HMnOBr (space group Cmc21) / SevenNet-l3i5 (machine-learned potential) / volume: 16.2 Å³/atom
Cd5HgS3TeSe2 (space group Cm), (001) in-plane biaxial strain of -2.4%, no out-of-plane cell relaxation / HSE / computed smallest direct gap: 1.133 eV / mean in-plane stress, positive in tension: -3.063 GPa
AgAu3Al4O8 (silver gold aluminum oxide) (space group Imm2) / MACE-MPA-0 (machine-learned potential) / formation energy: -2.03 eV/atom
Pt-Au-Ag-In compound PtAu2AgIn2 (space group R3m), at 1.5 GPa / r²SCAN / volume: 20.9 Å³/atom
Mn-Ni compound MnNi7 (space group Im-3m) / HSE (remark: doubtful) / lowest optical phonon at the zone centre (negative if imaginary): 94.93 cm⁻¹
TiBr2Cl (space group Amm2), biaxially strained by -1% in the (100) plane / HSE06+D3 / computed band gap: 1.70 eV
NaFeAlH6 (space group P312), +1.5% biaxial strain in the (0001) plane / GLLB-SC (remark: doubtful) / hole mass (harmonic mean over directions): 8.173 m_e
Sc3Ag3ReSe8 (scandium silver rhenium selenide) (space group R-3m) / HSE / net magnetic moment: 0.20 μB/atom
Mg-Cr-Rh compound MgCrRh2 (space group P4/mmm) / r²SCAN / formation energy: -0.30 eV/atom
In3Ga3AsN5 (space group Pm) / HSEsol / computed smallest direct gap: 1.100 eV
Mg-Mn-Pd compound Mg4MnPd5 (space group P4/mmm) / SevenNet-l3i5 (machine-learned potential) (remark: not the ground state) / volume: 16.0 Å³/atom
Nb2V2B3 (niobium vanadium boride) (space group C2/m), cell parameters taken from Nb2V2C3 / SCAN+rVV10 / density of states within about 0.2 eV of the Fermi level: 0.364 states/eV per atom
Ta-Co-Ti compound TaCo6Ti5 (space group Cmmm), at 5 GPa / DFT-LDA / density of states within about 0.4 eV of the Fermi level: 1.301 states/eV per atom / largest spin moment on one atom: 0.007 μB
alpha-tellurium(IV) oxide (space group P4_12_12), uniaxial [001] strain of +1% / DFT-LDA / energy relative to the unstrained cell: 0.482 meV/atom / uniaxial stress, positive in tension: 1.441 GPa
K4CdCl6 (space group R-3c), +1.5% biaxial strain in the (0001) plane / evGW0@r2SCAN / computed band gap: 7.21 eV
Zr (space group Fm-3m) / rMS-RPBEl / volume: 23.2 Å³/atom; vs experiment: Zr (Im-3m): volume = 23.72 Å³/atom (diffraction)
Ca-Ni-Sn compound CaNiSn (space group P4/nmm) / PBEsol+DMFT / largest lasting moment of a d shell in the paramagnet: 0.092 μB / largest instantaneous moment of a d shell: 0.944 μB / mass enhancement of the quasiparticles: 1.206
Ni3Al5 (space group C2/m), +3% biaxial strain in the (001) plane / r²SCAN / volume: 13.4 Å³/atom
rock salt barium monosulfide (space group Fm-3m) / r²SCAN / lattice constant a: 6.425 Å / density: 4.242 g/cm³ / mean distance to the nearest neighbour: 3.213 Å; vs experiment: a = 6.39 Å (rock salt), density = 4.25 g/cm³ (given as specific gravity)
germanium(IV) selenide (GeSe2) (space group C2/c) / r²SCAN / density: 4.543 g/cm³ / mean distance to the nearest neighbour: 2.370 Å / lattice constant a: 9.485 Å / lattice constant b: 16.91 Å / lattice constant c: 9.547 Å / β of the conventional cell: 118.3 °; vs experiment: GeSe2 (amorphous): density = 4.16 g/cm³ (293 K)
C3H6Te (space group P2_1/c) / OFR2 / computed band gap: 0.94 eV
La4Ag2PbGa (space group R-3m) / optB88-vdW / density of states within about 0.2 eV of the Fermi level: 0.985 states/eV per atom
dicalcium manganate (Ca2MnO4) (space group I4/mmm) / r²SCAN (remark: not the ground state) / lattice constant a: 3.706 Å / lattice constant c: 11.81 Å / density: 4.077 g/cm³ / mean distance to the nearest neighbour: 1.993 Å; vs experiment: a = 3.67, c = 12.08 Å (K2MgF4 type), density = 4.067 g/cm³ (K2NiF4 type, powder, 298 K, from measured lattice constants, X-ray density)
HfSe (hafnium selenide) (space group Cmcm) / AM05 / computed band gap: 0.00 eV